Calculated properties

Hg4Zn3Se2Te5 in #160, +2.4% (11-20) biaxial strain; r²SCAN; strain perpendicular to the (11-20) plane -2.067 %
CaCdCu4 in #216; GGA-PBEsol; lowest optical-branch frequency at the BZ center (negative for an imaginary mode) 101.8 cm-1; e-ph coupling constant 0.345; electron mean free path at 300 K 8.847 nm
HgZn3SeTe3 in #160, P = 1 GPa; GGA-PBEsol; lowest optical-branch frequency at the BZ center (negative for an imaginary mode) 20.12 cm-1
zinc-blende GaAs in F-43m, +6.75% shear strain between [001] and [110]; HSE; computed E_g^dir 0.932 eV; strain energy per atom 19.42 meV/atom; shear stress 4.010 GPa; vs lab value: unstrained GaAs (cubic, F-43m): band gap = 1.35 eV
BaSrMgAs2 in Cmc21, at 1 GPa; GGA-PBEsol; computed E_g^dir 1.037 eV
In2TeSe in #1; AFQMC; cohesive energy per atom 3.034 eV per atom
BaIr2B2 in #70; LDA; computed band gap 0.0 eV
Ti4Zr3VGe4 in #121; GGA-PBEsol; atomic volume 17 Å³ per atom
Ga5PAs4 in #119; rev-vdW-DF2; computed band gap 0.2 eV; vs lab value: GaP0.2As0.8 (alloy, F-43m): band gap = 1.65 eV (300 K, direct, electroreflectance)
CdZn4Se4Te in #44; r2SCAN+rVV10; enthalpy of formation -0.7 eV per atom
TiRu5 in Cmmm; PET-OMat-S (machine-learned potential); enthalpy of formation -0.1 eV per atom
RbCdIrI4Cl2 in C2; HSE; highest zone-center phonon frequency of the computed cell 311.4 cm-1
ScAgO2 in #194, P = 12 GPa; GGA-PBEsol (remark: without LO-TO splitting); top zone-centre optical mode 737 cm-1
AgCuBi in #107, with the lattice vectors of AgCuIn; r²SCAN (remark: doubtful: it relaxed to a cell whose proportions differ from the given one's by over 8%); lowest optical-branch frequency at the BZ center (negative for an imaginary mode) 81.69 cm-1
Ti2Ag2Cu2InAl in P-4m2; GGA-PBEsol; incompressibility 132 GPa
Mg2Zn2S3Te in #156, P = 4 GPa; r²SCAN; atomic volume 22 Å³ per atom
CsRb2NaF4 in Imm2; HSE; computed E_g^dir 6.880 eV
Hf3Sc5In in Imm2; MACE-MPA-0 (machine-learned potential); incompressibility 68 GPa
Ba2ZrSnO6 in Fm-3m; MS-B86bl; computed E_g^dir 4.261 eV; vs lab value: BaZr0.5Sn0.5O3 (alloy, Pm-3m): band gap = 4.2 eV (UV-vis diffuse reflectance at room temperature)
D022 NbAl3 in I4/mmm; HSE; D(E) averaged from about 0.4 eV below to about 0.4 eV above E_F 0.125 states/eV per atom
Ti2VSi2 in #127; GGA-PBEsol; D(E) averaged from about 0.4 eV below to about 0.4 eV above E_F 0.616 states/eV per atom; highest zone-center phonon frequency of the computed cell 484.2 cm-1
VNi2Si2 in #127; GGA-PBEsol; second-order elastic constant C33 343.2 GPa; second-order elastic constant C44 78.08 GPa; polycrystalline Poisson's ratio ν (Hill average) 0.307; v_L (polycrystal) 7.151 km/s; S-wave velocity of the polycrystalline material 3.775 km/s; Debye characteristic temperature from elastic data 557.6 K
Sc2Te2Se in #9; AM05; computed band gap 0.4 eV
LiBaIrH6 in #216; GGA-PBEsol (remark: without LO-TO splitting); top zone-centre optical mode 2016 cm-1